[PBE+D3(BJ)] InS (space group P-6m2), +3% biaxial strain in the (0001) plane: theoretical smallest direct gap = 0.213 eV [measured: unstrained InS (orthorhombic, Pnnm): smallest direct gap = 2.58 eV (single crystal, 10 K, optical absorption)]
[PBEsol+D3(BJ)] cesium telluride (Cs2Te) (space group P63/mmc, no. 194): volume = 42 Å³ per atom
[GFN1-xTB (tight binding)] ordered MoS0.5Se1.5 (space group P-6m2, no. 187) (remark: doubtful: it relaxed to a cell whose proportions differ from the given one's by over 8%): volume = 20 Å³ per atom
[LDA] titanium molybdenum tungsten telluride (TiMo2WTe8) (space group Pmm2, no. 25) (remark: doubtful: it includes the strain energy of another functional's geometry): formation energy = -0.3 eV per atom